orthorhombic AlGaPAs in Pmc21, +2.4% [001]/[010] shear strain by GFN1-xTB (tight binding) → strain energy 1.084 meV per atom, shearing stress 0.652 GPa
α-quartz SiO2 in P3121, -3% biaxial strain in the (0001) plane by GW (G₀W₀@PBE) → computed minimum vertical band gap 9.261 eV; vs measured: unstrained SiO2 (P42/mnm): optical gap = 8.75 eV (single crystal, 290 K, optical absorption threshold)
FeCoNiPt in P4/mmm by rSCAN → magnetic moment 1.47 μB/atom; vs measured: Fe0.25Co0.25Ni0.25Pt0.25 (alloy, Fm-3m): saturation moment per atom = 1.456 μB (50 K, isothermal magnetization curve)
tetragonal Cu2ZnSiTe4 in I-42m by DFT-LDA → lattice constant a 5.867 angstrom, lattice parameter c 11.65 angstrom, ρ 6.052 g cm⁻³, mean nearest-neighbour distance 2.515 angstrom; vs measured: a = 5.98, c = 11.78 Å (tetragonal), density = 5.77 g/cm³ (stannite, 300 K, X-ray)
hexagonal FeNiSn2 in P6/mmm, at p = 6 GPa by GGA-PBEsol → atomic volume 16.2 Å^3/atom
VTe2, nanosheet by GGA-PBE → vacuum work function 4.55 eV
tetragonal Pb2FeNbO6 in P4/mmm, +4.5% [001]/[100] shear strain by GGA-PBEsol → mean nearest-neighbour distance 2.099 angstrom, shortest center-to-vertex distance in the Fe coordination polyhedron 1.977 angstrom, longest Fe bond length in the first coordination shell 1.982 angstrom
tetragonal Hf5Nb3C8 in P4/mmm, -1.5% equibiaxial strain in (100) by GGA-PBEsol → lattice parameter c 17.91 angstrom, ρ 11.45 g cm⁻³, mean nearest-neighbour distance 2.222 angstrom, shortest center-to-vertex distance in the Nb coordination polyhedron 2.179 angstrom, longest Nb bond length in the first coordination shell 2.266 angstrom, strain along the (100) plane normal 0.861 %
cubic Sn3In in Pm-3m by PET-MAD-S 1.6 (machine-learned potential) → atomic volume 26.9 Å^3/atom
tetragonal ordered Zr0.5Hf0.5O2 in P-4m2, +2% equibiaxial strain in (001) by GGA-PBEsol → lattice constant a 3.641 angstrom, lattice parameter c 5.115 angstrom, ρ 8.174 g cm⁻³, mean nearest-neighbour distance 2.086 angstrom, shortest center-to-vertex distance in the O coordination polyhedron 2.081 angstrom, longest O bond length in the first coordination shell 2.091 angstrom
monoclinic MnZn5O6 in Cm by PBEsol+U (remark: not the ground state) → magnetic moment 0.42 μB/atom
Si5C3 in Pm, +2% uniaxial strain along [100] by AM05 → density of electronic states g(E) within roughly 0.2 eV on either side of the Fermi level 0.142 states/eV per atom
rhombohedral ordered Ta0.25Nb0.75N in R-3m, at p = 1.5 GPa by r²SCAN → atomic volume 10.7 Å^3/atom
rhombohedral CrNb3N4 in R-3m by PW91 → density of electronic states g(E) within roughly 0.2 eV on either side of the Fermi level 0.492 states/eV per atom, spin polarization near the Fermi level 1.12 %, largest single-site spin moment (m_max) 2.210 μ_B
tetragonal Cs3CoBr5 in I4/mcm, +1% equibiaxial strain in (001) by rSCAN → largest single-site spin moment (m_max) 2.460 μ_B
Co2Ni3Si10 in I4/mmm by revTPSS (remark: doubtful: it includes the strain energy of another functional's geometry) → ΔH_f -0.52 eV per atom
tetragonal BaPd2PAs in P4mm, +3% [001]/[100] shear strain by GGA-PBEsol → computed band-gap energy 0.00 eV
monoclinic Cd2Sb2O7 in C2/m by HSE → computed band-gap energy 2.42 eV
orthorhombic W3MoS4Se4 in Pmm2, at p = 1 GPa by WC → computed minimum vertical band gap 0.900 eV
cubic Ba2ZrTiO6 in Fm-3m by GGA-PBEsol (remark: without LO-TO splitting) → highest Γ-point phonon frequency 771 1/cm
TbFe8NiSi2 in I41/amd by GGA-PBE → lattice constant a 9.960 angstrom, lattice parameter c 6.192 angstrom
CdI2-type CoBr2, ferromagnetic order by r²SCAN → magnetic moment 1.00 μB/atom
GaAlP2 in R3m by GGA-PBE → hole effective mass m_h* harmonically averaged over directions 0.259 m0
orthorhombic Ta3Mo5Si8 in Pmm2 by PET-OMat-S (machine-learned potential) → atomic volume 15.3 Å^3/atom